With LAK, we obtain for orthorhombic lanthanum yttriate (initial space group Pna21) a theoretical minimum vertical band gap of 5.237 eV.
In experiments on unstrained CdS (sphalerite, F-43m), the band gap is 2.42 eV (298 K). Calculations on hawleyite (cadmium(II) sulfide) (biaxially strained by -0.75% in the (111) plane) with PBEsol0 yield a theoretical minimum vertical band gap of 2.678 eV.
With LDA (VWN), we obtain for ZrPtS₄ (P2/m, No. 10) (biaxially strained by -3% in the (100) plane) a theoretical minimum vertical band gap of 0.615 eV.
Experiment gives unstrained CaF2 (Fm-3m) a smallest direct gap of 12.1 eV (far-UV reflectance). Calculations on CaF2 (Fm-3m) (+2% uniaxial strain along [001]) with r2SCAN+D3(BJ) yield a theoretical minimum vertical band gap of 8.189 eV.
In experiments on ZnGeN2 (Pna21), the band gap is 3.4 eV (vapor-liquid-solid grown, photoluminescence). Calculations on orthorhombic ZnGeN2 (Pna21) (-1.5% biaxial strain in the (001) plane) with HSE06@PBE yield a theoretical minimum vertical band gap of 3.227 eV.
When Hf3N4 (I-43d) is measured, the band gap is 1.8 eV (at an unstated temperature, by x-ray absorption and emission). With PBE0, we obtain for trihafnium tetranitride (Fd3̄m, No. 227) a theoretical minimum vertical band gap of 2.790 eV.
With PBE+D3(BJ), we obtain for In₄Ga₄SSe₇ (P3m1, No. 156) (biaxially strained by +0.75% in the (0001) plane) a theoretical minimum vertical band gap of 0.356 eV.
Measurements on HfO2 (phase not stated) find a smallest direct gap of 5.9 eV. With PBE0@PBE, we obtain for anatase hafnium dioxide a theoretical minimum vertical band gap of 7.261 eV.
Measurements on Mo0.25W0.75S2 (alloy, P63/mmc) find a band gap of 2.27 eV (1 layer, 300 K, scanning tunnelling spectroscopy). Calculations on W₃MoS₈ (Imm2, No. 44) (biaxially strained by -3% in the (010) plane) with HSE06 yield a theoretical minimum vertical band gap of 1.926 eV.
Calculations on alpha-lithium metaaluminate (biaxially strained by +1.2% in the (0001) plane) with HSE06 yield a theoretical minimum vertical band gap of 8.114 eV.
Calculations on cubic calcium zirconium trioxide (Pm3̄m, No. 221) (initial space group Cmmm) with GW (G0W0 from PBE) yield a theoretical minimum vertical band gap of 5.145 eV.
With HSE06, we obtain for La2TaNbO8 (P2) a theoretical minimum vertical band gap of 5.214 eV.
With PBE0@PBE, we obtain for CsRbMg₂Cl₆ (P6̄m2, No. 187) ((0001) plane strained biaxially by -3%, remaining dimensions unchanged) a theoretical minimum vertical band gap of 7.253 eV.
With GGA-PBEsol, we obtain for a two-dimensional structure of WSeTe (uniaxial ε = +0.75% along the shortest lattice translation) a theoretical minimum vertical band gap of 1.453 eV.
As measured, In0.5Ga0.5N (alloy, wurtzite, P63mc) has a band gap of 1.75 eV (film, 295 K, optical absorption). With GLLB-SC, we obtain for InGaN₂ (Cm, No. 8) a theoretical minimum vertical band gap of 1.052 eV.
As measured, Ga3AlN4 (alloy, P63mc) has a band gap of 3.95 eV (film, 106 nm, 300 K, spectroscopic ellipsometry). With GW (G0W0 from PBE), we obtain for Ga₃AlN₄ (P3m1, No. 156) (+1% axial strain in the [0001] direction) a theoretical minimum vertical band gap of 3.249 eV.